{"compound": "tetragonal TlSe", "space_group": "I4/mcm, #140", "method": "vdW-DF3-opt2", "volume per atom [Å3/atom]": 28.4, "measured": "volume = 28.02 Å³/atom (diffraction)"}
{"compound": "alpha-V₂O₅", "method": "PBEsol", "length of lattice vector a [Å]": 3.539, "unit-cell edge length b [Å]": 11.515, "c [Å]": 4.373, "measured": "a = 11.52 Å (oP14, on the paper's own axes)"}